First-principles data

We ran r2SCAN meta-GGA on InRb3Sb2 (space group No. 72) and found that its average volume per atom is 44 Å^3/atom.

When the (1 1 1) surface of HfOS (space group No. 198) is calculated with r2SCAN meta-GGA, the surface energy γ is 0.9 J m⁻².

We ran r2SCAN meta-GGA on N3Y2Zr2 (space group No. 166) and found that its E_f is -1.6 eV per atom.

We ran r2SCAN+U on FeMo2O8Tl (space group No. 147) and found that its E_f is -1.8 eV per atom.

When Al4Ca2O11Y2 (space group No. 8) is calculated with r2SCAN meta-GGA, the average volume per atom is 11 Å^3/atom.

When K2HgGeTe4 (space group I-42m) is calculated with HSE06 hybrid DFT, the calculated Eg is 1.1 eV.

We ran r2SCAN meta-GGA on Al2Cu3Pd4 (space group No. 139) and found that its total magnetic moment per atom is 0.0 μB/atom.

When Fe3Ga2 (space group No. 166) is calculated with r2SCAN meta-GGA, the total magnetic moment per atom is 1.3 μB/atom.

When Y4Ti3SnO14 (space group R-3m) is calculated with r2SCAN with independent particles and HSE06's gap, the Abbe number (νd) is 28.5, the polarization anisotropy of the absorption onset is 0.16 eV, the ε∞ (IPA) is 4.42, the maximum theoretical power conversion efficiency (PCE) of a solar absorber layer 500 nm thick is 0.0 % and the absorption coefficient at 589 nm is 0.00 per μm.

We ran r2SCAN meta-GGA on Cu3Au-type Pt3Sc and found that its shear modulus is 97 GPa and its Young's modulus is 254 GPa.

When Fe2Ge2Sm (space group No. 139) is calculated with r2SCAN, at 300 K with vibrations, the phonon-corrected volume V at 300 K from the r2SCAN meta-GGA is 17.39 Å^3/atom.

We ran r2SCAN+rVV10 on BrLa5Se4 (space group No. 166) and found that its E_f is -2.1 eV per atom.

We ran HSE06 hybrid DFT on GePtTe (space group No. 198) and found that its Nv*K* (electrons, HSE06) is 2, its HSE06 electron effective mass along the lightest direction is 0.96 m₀, its largest principal electron effective mass (HSE06) is 0.96 m₀, its smallest HSE06-calculated vertical energy difference between the electron band and the next band near the CB edge is 0.00 eV, its assured HSE06 conduction-band complexity factor is 1.9 and its assured HSE06 electron DOS effective mass is 1.49 m₀.

We ran r2SCAN meta-GGA on C4TaTi3 (space group No. 221) and found that its ρph(300 K) along the best-conducting direction (r2SCAN) is 14.00 μΩ·cm, its resistivity ratio of the least conductive to the most conductive direction at the r2SCAN level is 1.00, its phonon contribution to the resistivity at 77 K (Ziman formula, r2SCAN meta-GGA) is 0.90 μΩ·cm, its phonon-limited (1/ρ)(dρ/dT) at T = 300 K from r2SCAN is 0.501 % per K, its τ_Drude (300 K, r2SCAN) is 12.6 fs and its Drude plasma frequency calculated with r2SCAN is 5.27 eV.

When K2S7Sb4 (space group No. 15) is calculated with HSE06 hybrid DFT, the calculated smallest direct gap is 2.31 eV.

We ran HSE06 with spin-orbit coupling on Al2Ru (space group No. 139) and found that its calculated Eg is 0.5 eV. In experiments on Al2Ru (Fddd), the band gap is 0.3 eV (polycrystal, 95% dense, Arrhenius fit of resistivity above 500 K).

We ran r2SCAN meta-GGA on the (0001) surface of GeInSe (space group No. 166) and found that its ionization potential is 5.7 eV.

We ran r2SCAN meta-GGA on ilmenite NaO3Sb (space group No. 148) and found that its κL along the highest-κ direction at 300 K (r2SCAN, BTE) is 12.01 W/(m K).

We ran r2SCAN meta-GGA on ordered MgSnAs0.5P1.5 (space group No. 5) and found that its bulk elastic modulus is 60 GPa.

We ran derived from AMSET without the carriers' screening of phonons (r2SCAN's bands fitted to HSE06's, with spin-orbit coupling), and from the phonons' Boltzmann equation (r2SCAN+rVV10) on ordered Hg0.25Cd0.75S (space group No. 215) and found that its peak n-type ZT at 600 K with the lattice thermal conductivity scaled from 300 K is 0.186.

When B4BaO7 (space group No. 31) is calculated with HSE06 hybrid DFT, the average volume per atom is 9 Å^3/atom.

When ZrNi2Zn3 (space group P6/mmm) is calculated with r2SCAN+rVV10, the width of the energy window where the principal components of Re ε differ in sign is 0.00 eV, the chroma C* is 4, the lightness index L* is 78, the color coordinate a* is -1, the CIELAB b* is 4 and the minimum ħω_p over polarizations is 3.68 eV.

We ran r2SCAN meta-GGA on ordered GaSe0.5S0.5 (space group No. 164) and found that its high-frequency dielectric constant is 6.33. Experiment gives GaSe0.5S0.5 (alloy, P63/mmc) an electronic permittivity of 6.21 (single-oscillator fit of optical refractive index).

We ran r2SCAN meta-GGA on HfTe4 (space group No. 124) and found that its ρ is 7.09 g/cm3, its ΔE vs. competing phases is 32 meV atom⁻¹, its cohesive energy per atom is 3.68 eV per atom and its total DOS at the Fermi energy is 0.15 per eV per atom.